DFT results

We ran r²SCAN with the gap of HSE06, with independent particles on PbBi2O4 [R-3m, #166] and found that its film k at 193 nm is 1.29 and its film RI at 193 nm is 1.99.
We ran LDA on Pd3Zn [P4/mmm, #123] and found that its magnetic moment is 0.00 μB per atom.
When MgAl2As2S [Cmc21] is calculated with HSE, the magnetic moment is 0.00 μB per atom.
We ran r²SCAN+rVV10 on GaPO4 [I-4] and found that its heat of formation is -2.33 eV/atom. In the lab, GaPO4 (trigonal, P3121) shows a formation enthalpy of -1413 kJ/mol.
When cubic ReO3 [Pm-3m] is calculated with the Boltzmann equation for a metal (on r²SCAN's electron-phonon coupling, with PBEsol's spin-orbit correction), the electron λ_mfp (300 K, r2SCAN, any SOC correction applied) is 21.9 nm, the ρph(300 K) is 6.43 μΩ·cm, the ρ(300 K) for 8 nm × 8 nm wire (r2SCAN, SOC-corrected where applicable) is 14.3 μΩ·cm, the τ_Drude (300 K, r2SCAN, SOC-corrected where applicable) is 23.5 fs, the r2SCAN electrical resistivity anisotropy ratio (max/min, including any SOC correction) is 1.00 and the r2SCAN electron-phonon resistivity at 300 K in the lowest-resistivity direction, including any SOC correction is 6.43 μΩ·cm. Experimentally, ReO3 (Pm-3m) has a resistivity of 6.95 μΩ cm (300 K).
We ran r²SCAN on SrZrN2 [R-3m, #166] and found that its magnetic moment is 0.00 μB per atom.
We ran r²SCAN on Ca2GeO4 [Cmce, #64] and found that its average volume per atom is 11.6 Å^3/atom. Measurements on Ca2GeO4 (Pnma) find a volume of 14.46 Å³/atom (295 K, diffraction).
When LiNd2Te8Se2 [P-4m2] is calculated with vdW-DF3-opt2, the heat of formation is -0.80 eV/atom.
When fluorite-type CuAl2 [Fm-3m] is calculated with r²SCAN, the r2SCAN electron-phonon resistivity at 300 K in the lowest-resistivity direction is 4.02 μΩ·cm, the maximum-to-minimum directional resistivity ratio from the r²SCAN functional is 1.00, the ρph(77 K) from Ziman's formula with r2SCAN is 0.36 μΩ·cm, the temperature coefficient of the phonon-limited resistivity at 300 K in r2SCAN is 0.405 % per K, the τ_Drude(300 K) is 18.2 fs and the Drude plasma frequency calculated with r2SCAN is 8.17 eV.
We ran r²SCAN on KGeO(PO4) [Pna21, #33] and found that its average volume per atom is 12.5 Å^3/atom. As measured, it has a volume of 12.42 Å³/atom (diffraction).
We ran r²SCAN, calibrated on Ba6Sr3Pb3Cu6Sn6Sb2S32 [R3, #146] (element: Sb) and found that its δIS(¹²¹Sb) is 2.00 mm/s.
We ran Eliashberg theory (on r²SCAN's linear response, with PBEsol's spin-orbit correction) on PdSn4 [Ccce] (spin-orbit: if heavy) and found that its r2SCAN superconducting coherence length in the clean limit, including any spin-orbit correction is 914 nm and its electron–phonon coupling constant times mean square phonon energy is 57 meV².